DFT results

| Formula | Symmetry | Case | Method | Remark | Result | lab value |
|---|---|---|---|---|---|---|
| Fe2Co3Ni3 | P-4m2 | +0.75% biaxial strain in the (001) plane | DFT-PBEsol | - | volume 10.6 Å3/atom | - |
| tetragonal BaO2 | - | - | LAK | - | volume 17.1 Å3/atom | volume 16.33 Å³/atom (diffraction) |
| TiCo2Ta | P4/mmm | - | EAM (force field) | not the ground state | minimum optical phonon frequency ω_min at the Γ point (imaginary modes negative) -44.52 cm-1 | - |
| ordered W0.5Mo0.5S0.25Se1.75 | P3m1 | -1.5% biaxial strain in the (0001) plane | GFN1-xTB (tight binding) | - | CBM effective mass 0.89 mₑ | - |
| NaGdO2 | I41/amd | +3% biaxial strain in the (001) plane, other dimensions held | r2SCAN0 | - | maximum local spin moment 6.914 μ_B | - |
| Al2BN3 | P63mc | - | GLLB-SC | - | m_h* (harmonic average over directions) 0.818 mₑ | - |
| WTeO | - | 2D slab | GLLB-SC | - | theoretical E_g 0.69 eV | - |
| NiO8I2 | - | 2D slab | DFT-PBEsol | - | IP 7.94 eV | - |